Calculated properties

monoclinic potassium indium oxide (KInO) [C2/m] by DFT-HSE06 → computed band gap 0.9 eV
tetragonal zirconium telluride (ZrTe4) [P4/mcc] by DFT-HSE06 (remark: without scattering by electrons; metallic, and in good metals electrons carry most of the heat; the lattice part leaves out scattering by electrons, so may be too high) → electronic thermal conductivity at 300 K from the Wiedemann–Franz law (r2SCAN) 8.10 W m-1 K-1, aa component of the lattice thermal conductivity tensor at 300 K (phonon Boltzmann equation, DFT-HSE06) 3.71 W m-1 K-1, κL along b at 300 K (BTE, HSE06) 3.71 W m-1 K-1, c-axis κl at T = 300 K obtained by solving the BTE at the HSE06 level 6.19 W m-1 K-1, isotropic average of κl at 300 K in the absence of isotopic disorder (HSE06 Boltzmann transport calculation) 4.62 W m-1 K-1, highest principal lattice thermal conductivity at 300 K from the Peierls–Boltzmann equation with the HSE06 hybrid functional 6.19 W m-1 K-1
orthorhombic barium dysprosium cobalt oxide (BaDy2CoO5) [Immm] by r2SCAN+U → V/N 14 Å^3/atom; vs experiment: volume 13.93 Å³/atom (diffraction)
tetragonal europium gadolinium aluminum oxide (EuGdAlO4) [I4mm] by DFT-r2SCAN → mass density 7.97 g/cc, energy relative to competing phases 6 meV/atom, cohesive energy of the solid 6.44 eV per atom
Sc6Se2S [P21/c], (10-4) surface by DFT-r2SCAN → E_vac − EF 3.3 eV
monoclinic yttrium zirconium oxide (Y2ZrO5) [P21/c], temperature: 300 by DFT-r2SCAN → lattice thermal conductivity along the c axis at 300 K (BTE, r2SCAN) 1.57 W m-1 K-1
tetragonal magnesium zinc nitride (Mg2ZnN2) [I4/mmm] by DD-r2SCANH with spin-orbit coupling → smallest vertical gap relative to the band gap Eg, both from DD-r2SCANH 0.12 eV
orthorhombic cerium iron oxide (Ce2FeO5) [Pnma] by DFT-r2SCAN → V/N 14 Å^3/atom
PbBAsO5 [P31] by DFT-HSE06 → formation energy per atom -1.7 eV per atom
trigonal barium magnesium oxide (BaMgO2) [P3121] by DFT-r2SCAN → mass density 4.74 g/cc, energy relative to competing phases 55 meV/atom, cohesive energy of the solid 5.17 eV per atom
cubic ordered Mg0.125Cd0.875Te [F-43m] by DFT-HSE06 → computed band gap 1.8 eV
orthorhombic lanthanum iridium boride (LaIr2B2) [Fddd], spin-orbit: if heavy by Ziman's formula (on r2SCAN's electron-phonon coupling, with PBEsol's spin-orbit correction) → phonon-limited temperature coefficient of resistivity α (300 K) 0.378 % per K